DFT results

CuAlTeSe [I212121]; r²SCAN+rVV10; volume per atom: 24.1 Å3/atom
Li2Pd6B [P4/mmm]; DFT-r2SCAN; volume per atom: 14.2 Å3/atom
antiperovskite Ni3CdN; DFT-r2SCAN; volume per atom: 11.1 Å3/atom; vs experiment: volume = 11.40 Å³/atom (diffraction)
TbCrO4 [I41/a]; r²SCAN+U; volume per atom: 11.8 Å3/atom; vs experiment: TbCrO4 (I41/amd): volume = 13.44 Å³/atom (diffraction)
CaCo4(TeO3)4Br2 [C2/c]; r²SCAN+U+rVV10; volume per atom: 16.3 Å3/atom
CaLaNi [Cmcm]; DFT-r2SCAN; volume per atom: 29.5 Å3/atom
Fe14CoAl [Cmmm]; DFT-r2SCAN; volume per atom: 11.8 Å3/atom
Fe2Si3 [P-3m1]; DFT-r2SCAN; volume per atom: 11.6 Å3/atom